DFT results

barium monotelluride (Pm-3m) (biaxially strained by -0.5% in the (001) plane) was studied in DFT (r2SCAN), where its volume equals 37.8 Å³ per atom. In experiments on unstrained BaTe (Fm-3m), the volume is 42.62 Å³/atom (diffraction).
PtAg2CuAl4 (P3m1) was studied in vdW-DF3-opt2, where its volume equals 16.0 Å³ per atom.
Within hybrid DFT (HSE06), Ta2W2Co (I4/mmm) (remark: not the ground state) is found to have a volume of 15.9 Å³ per atom.
Ag1 Ca1 Mg1 Y1 (F-43m) (under uniaxial strain of +3.6% in the [110] direction) was studied in PET-OMat-S (machine-learned potential), where its volume equals 26.8 Å³ per atom.
Within DFT (r2SCAN), Ir2 Zn1 Zr1 (P4/mmm) is found to have a volume of 15.5 Å³ per atom.
Within DFT-LDA, Al2 Nb3 V3 (I4mm) is found to have a volume of 15.0 Å³ per atom.
Sr2CuInO3S (P4/nmm) was studied in r2SCAN+D3(BJ)-ATM, where its volume equals 16.1 Å³ per atom.
Ge1 S4 Tl2 Zn1 (I-42m) was studied in PET-MAD-S 1.6 (machine-learned potential), where its volume equals 23.9 Å³ per atom.
C1 Mg1 Y1 Zr2 (P4/mmm) was studied in DFT-LDA, where its volume equals 20.0 Å³ per atom.
r-BN (R3m) (-1.5% uniaxial strain along [11-20]) was studied in rev-vdW-DF2, where its volume equals 8.7 Å³ per atom. In experiments on unstrained BN (F-43m), the volume is 5.91 Å³/atom (diffraction).
Within r2SCAN+rVV10, W3MoS3Se5 (P3m1) (at 3 GPa) is found to have a volume of 18.6 Å³ per atom.
Within r2SCAN+rVV10, Y2LaNi (P4mm) is found to have a volume of 27.4 Å³ per atom.
Within DFT-LDA, Mg2 O8 Zr3 (C2/m) is found to have a volume of 12.6 Å³ per atom.
Au1 Br3 Cl1 Rb2 (Amm2) was studied in r2SCAN+rVV10, where its volume equals 34.8 Å³ per atom.
Within MEAM (force field), Cu3Au-type MnNi3 (under uniaxial strain of -1% in the [001] direction) is found to have a volume of 11.3 Å³ per atom. In experiments on unstrained MnNi3 (Pm-3m), the volume is 11.60 Å³/atom (diffraction).
Al1 Bi1 S3 (P2_1/m) was studied in DFT (PBEsol), where its volume equals 23.0 Å³ per atom.
Co2 Si3 (P-3m1) was studied in HSEsol, where its volume equals 11.2 Å³ per atom.
Within r2SCAN+D3(BJ), gallium monosulfide (R-3m) is found to have a volume of 21.5 Å³ per atom. In the lab, GaS (P63/mmc) shows a volume of 21.57 Å³/atom (diffraction).
Within GAM, stannite Cu2HgGeS4 (I-42m) (+0.5% biaxial strain in the (110) plane) is found to have a volume of 21.6 Å³ per atom. Experimentally, unstrained Cu2HgGeS4 (I-42m) has a volume of 19.84 Å³/atom (diffraction).
Cd4 Se3 Te1 (R-3m) was studied in HISS, where its volume equals 24.0 Å³ per atom.
Within DFT (PBEsol), Mg1 Sc1 Ta1 (I4mm) is found to have a volume of 20.3 Å³ per atom.
MgB2SeS3 (Cm) was studied in hybrid DFT (HSE06), where its volume equals 18.3 Å³ per atom.
Ca1 Ga1 Ge1 Rh3 (P-6m2) was studied in HISS+SOC, where its volume equals 16.9 Å³ per atom.
S2 Sn1 Sr1 (P4/mmm) was studied in PET-OMAD-S (machine-learned potential), where its volume equals 25.2 Å³ per atom.
Br2 Fr2 I3 P1 (Cm) was studied in r2SCAN+D3(BJ)-ATM, where its volume equals 45.6 Å³ per atom.
Within hybrid DFT (HSE06), Mg2Sb3As (C2) is found to have a volume of 29.1 Å³ per atom.
Within hybrid DFT (HSE06), Cl3 Cs2 F2 Zn1 (Amm2) is found to have a volume of 28.3 Å³ per atom.
B2 Ba1 Cd1 O5 (C2) was studied in r2SCAN+D3(BJ), where its volume equals 13.6 Å³ per atom.
Within DFT (r2SCAN), cobalt distannide (I4/mcm) is found to have a volume of 18.0 Å³ per atom. Experimentally, it has a volume of 18.42 Å³/atom (diffraction).
Within DFT (PBEsol), SnPb4SeTe4 (C2/m) is found to have a volume of 31.9 Å³ per atom.
Within rVV10, Ga3 In3 S3 Se1 Te2 (P31m) is found to have a volume of 28.4 Å³ per atom.
Within TM, nickel monoboride (Pnma) is found to have a volume of 7.9 Å³ per atom. When NiB (Cmcm) is measured, the volume is 8.02 Å³/atom (diffraction).